Simulation summary

compound  space group  case  functional  remark  result  measured
trigonal barium silicide  -  -4.5% biaxial strain in the (0001) plane, other dimensions held  DFT-r2SCAN  without LO-TO splitting  ω_max(Γ) 487 cm-1  BaSi2 (orthorhombic, Pnma): highest zone-centre phonon 486 cm⁻¹ (film, Raman microscopy)
La4NaO8V  Cmmm  -  DFT-r2SCAN  -  total magnetic moment per atom 0.00 μ_B/atom  -
TiWC  P3m1  -  rVV10  -  formation energy -0.44 eV per atom  -
AgCoSi2  Pmn21  at 3 GPa  MACE-MPA-0 (machine-learned potential)  -  cell volume per atom 13.8 Å3/atom  -
CdSnO3 (cadmium metastannate)  R32  on the lattice of ZnSnO3  vdW-DF-cx  -  hole effective mass (harmonic mean over directions) 1.307 m₀  -
Se4SnZr  -  two-dimensional structure, +0.75% biaxial strain in its plane  DFT-HSE06  -  electron affinity χ 6.07 eV  -
ordered InTe0.5Se0.25S0.25  P3m1  -1.5% biaxial strain in the (0001) plane, other dimensions held  DFT-HSE06  -  calculated smallest direct gap 0.755 eV  -
Sb2SeTe2  R3m  -  r²SCAN+D3(BJ)  -  cell volume per atom 30.6 Å3/atom  Sb2SeTe2 (R-3m): volume 30.32 Å³/atom (302 K, diffraction)
orthorhombic plumbous chloride  -  -  DFT-r2SCAN  -  longest Cl–X distance (X = first-shell neighbor) 3.123 Å  -
MoP  Fm-3m  -  DFT-PBEsol  -  cell volume per atom 14.8 Å3/atom  MoP (P-6m2): volume 14.35 Å³/atom (diffraction)
ordered Cd0.5Zn0.5Te  R3m  -1.2% biaxial strain in the (0001) plane  revTPSS  -  hole effective mass (harmonic mean over directions) 0.191 m₀  -
Co2Ge6Ni  P-3m1  -  DFT (LDA)  -  unit-cell edge length a 3.943 Å; cell parameter along the c axis 9.573 Å; theoretical density 7.891 g/cm3; mean nearest-neighbour distance 2.383 Å; shortest bond length from Ni to its first coordination sphere 2.418 Å; longest Ni–X distance (X = first-shell neighbor) 2.449 Å  -
Cu (copper)  -  -  DFT-r2SCAN  -  B0 162 GPa  bulk modulus 138 GPa (fcc)
GaNbCGe  R3m  -  DFT-PBE  -  cell volume per atom 17.4 Å3/atom  -
Ba2TiSnO6  Fm-3m  +1.2% biaxial strain in the (001) plane  WC  -  calculated smallest direct gap 2.900 eV  -
rhombohedral barium metatitanate  -  +1.2% biaxial strain in the (0001) plane  GW (G₀W₀@LDA)  -  calculated band-gap energy 4.35 eV  unstrained BaTiO3 (tetragonal, P4mm): band gap 3.2 eV
Cd3SeTe2  P3m1  at 6 GPa  bond-order (force field)  without LO-TO splitting  ω_max(Γ) 249 cm-1  -
rhombohedral dibismuth triselenide  R-3m  -  PBE+D3(BJ)  -  B0 39 GPa  bulk modulus 53 GPa (rhombohedral tetradymite, 300 K, high-pressure powder XRD)
ordered Cs0.5Rb0.5SnI3  P4/mmm  -  mBJ  -  calculated band-gap energy 0.51 eV  Cs0.5Rb0.5SnI3 (alloy, Pnma): band gap 1.5 eV (film, photoluminescence peak)
AlFeCo2  P4/mmm  -  PET-OMat-S (machine-learned potential)  -  B0 182 GPa  -
ordered Hf0.5Zr0.5O2  I-4m2  -  PBE+U  -  cell volume per atom 14.5 Å3/atom  -
In3AlN3As  Pm  -  DFT-PBEsol  -  mean density of states in a window of roughly ±0.2 eV centred on EF 0.161 states/eV per atom  -
BiEu2Hg  Fm-3m  -  PET-OMat-S (machine-learned potential)  -  cell volume per atom 31.8 Å3/atom  -
BiGe2Sb3Te8  Pm  -  rev-vdW-DF2  -  shortest bond length from Ge to its first coordination sphere 2.844 Å; longest Ge–X distance (X = first-shell neighbor) 2.874 Å  -